C4S3Cl4 (P-1): theory against experiment

Volume. Calculations give 20.84 Å³/atom with HSE06+D3(BJ), 22.61 Å³/atom with HSE06+D3, 21.55 Å³/atom with optPBE-vdW, 18.68 Å³/atom with PBEsol+D3(BJ), 20.73 Å³/atom with r2SCAN+D3(BJ), 20.36 Å³/atom with r2SCAN+rVV10, 18.11 Å³/atom with LDA, 21 Å³/atom with PET-MAD-S 1.6+D3(BJ) (machine-learned potential), 20.31 Å³/atom with rVV10 and 19.02 Å³/atom with PET-OMAD-S+D3(BJ) (machine-learned potential). Experiment gives 21.18 Å³/atom (180 K, diffraction).